Computed values

[mBEEF] barium strontium calcium sulfide BaSrCaS₃ [No. 12]: computed energy band gap = 3.11 eV
[SevenNet-l3i5 (machine-learned potential)] intermetallic V₂Pt₃Zn [No. 123]: heat of formation = -0.57 eV atom⁻¹
[DFT-r2SCAN] niobium nickel silicide Nb₂NiSi₂ [No. 127]: mass per unit volume = 6.975 g/cm^3, avg. NN distance rNN = 2.426 Å, cell length a = 6.183 Å, lattice parameter c = 3.745 Å, mean distance d_avg of the 15 nearest atoms from the Nb site = 2.902 Å
[PBEsol+SOC] ZrPt3B [Pm-3m]: electronic density of states near the Fermi level (within about 0.2 eV) = 0.781 states/eV per atom
[DFT-r2SCAN] Al3PAs2 [P3m1]: mass per unit volume = 3.280 g/cm^3, avg. NN distance rNN = 2.417 Å, cell length a = 3.958 Å, lattice parameter c = 19.53 Å, mean distance d_avg of the 4 nearest atoms from the As site = 2.445 Å
[TM] BaSn2Te3 [P-3m1]: hole effective mass (harmonic mean over directions) = 0.201 m₀
[DFT-HSE06] hafnium tantalum carbide Hf₃TaC₄ [No. 65]: heat of formation = -1.02 eV atom⁻¹
[PBEsol+DMFT] W2TiSe4Te2 [P3m1], on the lattice of W2CrSe4Te2: maximum dynamically screened moment of a d shell in the paramagnetic state = 0.323 μ_B, largest instantaneous d-shell moment m_inst = 1.661 μ_B, mass enhancement m*/m = 1.163
[WC] Hf₃BN₂ [No. 71]: electronic density of states near the Fermi level (within about 0.2 eV) = 0.234 states/eV per atom
[DFT (LDA)] CaMn2Bi2 [P-3m1] (remark: not the ground state): electronic density of states near the Fermi level (within about 0.2 eV) = 1.125 states/eV per atom, electron spin polarization in an energy window around EF = -54.40 %, highest spin moment of any atom = 3.924 μ_B [lab value: ordered moment = 3.85 μB (for Mn, at 5 K, by neutron diffraction, on a powder)]
[PET-OMat-S (machine-learned potential)] intermetallic Ti₂Ni₂InBi [No. 122]: C44 = 51.99 GPa, highest Gamma-point phonon wavenumber of the calculated cell = 245.1 1/cm, Hill-averaged Poisson ratio = 0.277, vL (polycrystal) = 4.695 km/s, polycrystalline shear wave velocity = 2.607 km/s, θD from the mean sound velocity = 328.9 K
[CHGNet 0.3.0 (machine-learned potential)] intermetallic Ni₂Al [No. 140], at a pressure of 8 GPa: atomic volume = 11.8 Å3/atom